Simulation summary

PET-OMAD-S (machine-learned potential) predicts that Li3BiO4 in I-43m, cubic has an atomic volume of 10 Å3/atom. HSE predicts that Zn3In3Si2TaO14 in P321, trigonal has an atomic volume of 12 Å3/atom. Experiment gives unstrained BaTiO3 (P4mm) a volume of 12.81 Å³/atom (298 K, diffraction). vdW-DF-C09 predicts that tetragonal BaTiO3 in P4mm (-1.2% uniaxial strain along [110]) has an atomic volume of 13 Å3/atom. When C6H3F3 (C2/c) at ambient pressure is measured, the volume is 11.65 Å³/atom (233 K, diffraction). HSE06+D3(BJ) predicts that C6H3F3 in C2/c, monoclinic (at 3 GPa) has an atomic volume of 9 Å3/atom. GGA-PBEsol predicts that SrCaNb2O6 in Pmn21 (+0.75% uniaxial strain along [010]) has an atomic volume of 13 Å3/atom. In the lab, SiO2 (P6222) shows a volume of 13.23 Å³/atom (diffraction). GGA-PBEsol gives SiO2 in P6222 an atomic volume of 14 Å3/atom. PET-OMat-S (machine-learned potential) gives TiFe4Zn in F-43m, cubic (-0.8% biaxial strain in the (110) plane) an atomic volume of 12 Å3/atom. WC predicts that MoAg in R-3m, rhombohedral has an atomic volume of 16 Å3/atom. GFN1-xTB (tight binding) gives InAl3As3P in Amm2, orthorhombic an atomic volume of 23 Å3/atom. WC predicts that LiTaTe2 in P6_3/mmc, hexagonal has an atomic volume of 22 Å3/atom. GGA-PBEsol predicts that SnCd3SSe3 in I4mm, tetragonal has an atomic volume of 22 Å3/atom. CHGNet 0.3.0 (machine-learned potential) predicts that U2Pt2Sn in P4/mbm, tetragonal has an atomic volume of 22 Å3/atom. r²SCAN predicts that HgZnSeTe in Pmm2, orthorhombic has an atomic volume of 29 Å3/atom. MACE-MPA-0 (machine-learned potential) predicts that Sr2Ge3O8 in C2/m, monoclinic has an atomic volume of 13 Å3/atom. WC gives BaLaTi2N5 in P4/mmm, tetragonal an atomic volume of 14 Å3/atom. MS2 gives Na3LiAl4C4 in P-6m2, hexagonal an atomic volume of 15 Å3/atom. r2SCAN+rVV10 predicts that CrTa4NbGe6 in P2/m, monoclinic has an atomic volume of 18 Å3/atom. PET-MAD-S 1.6 (machine-learned potential) predicts that CsLiGeF6 in P312, trigonal has an atomic volume of 17 Å3/atom. GGA-PBEsol predicts that Ga7NP3As3 in R3m (at 3 GPa) has an atomic volume of 19 Å3/atom. EAM (force field) predicts that AlMo in R-3m, rhombohedral (remark: doubtful: it relaxed to a cell whose proportions differ from the given one's by over 8%) has an atomic volume of 17 Å3/atom. r2SCAN+rVV10 predicts that As2SbTe3 in P-3m1, trigonal has an atomic volume of 29 Å3/atom. r²SCAN gives PtNi4 in Immm, orthorhombic an atomic volume of 12 Å3/atom. PET-OMat-S (machine-learned potential) gives Mn5Co6Ge in Immm, orthorhombic (+1% uniaxial strain along [001]) an atomic volume of 12 Å3/atom. r²SCAN predicts that ScTaCo4Ga2 in P-6m2, hexagonal has an atomic volume of 14 Å3/atom. MACE-MPA-0 (machine-learned potential) gives Ti3Co2Cu3 in P-62m, hexagonal an atomic volume of 14 Å3/atom. r²SCAN predicts that Cd3Hg2Se2Te3 in Cm, monoclinic (-0.8% biaxial strain in the (001) plane) has an atomic volume of 33 Å3/atom. LDA predicts that TiPtTe4 in P2/m (at 0.5 GPa) has an atomic volume of 25 Å3/atom. GGA-PBEsol gives Na2TlNbO4 in I-42m, tetragonal an atomic volume of 16 Å3/atom. CHGNet 0.3.0+D3(BJ) (machine-learned potential) gives SrTiN2O8 in C2/c (-2.4% biaxial strain in the (100) plane) an atomic volume of 11 Å3/atom. rev-vdW-DF2 predicts that CuAg3Mo2Te8 in F222 (+1% biaxial strain in the (010) plane) has an atomic volume of 31 Å3/atom. HSE06+D3 predicts that CAl4Cl6O in R3m, rhombohedral (at 1 GPa) has an atomic volume of 25 Å3/atom. MACE-MPA-0 (machine-learned potential) gives Ca2WInO6 in Fm-3m, cubic (at 6 GPa) an atomic volume of 13 Å3/atom.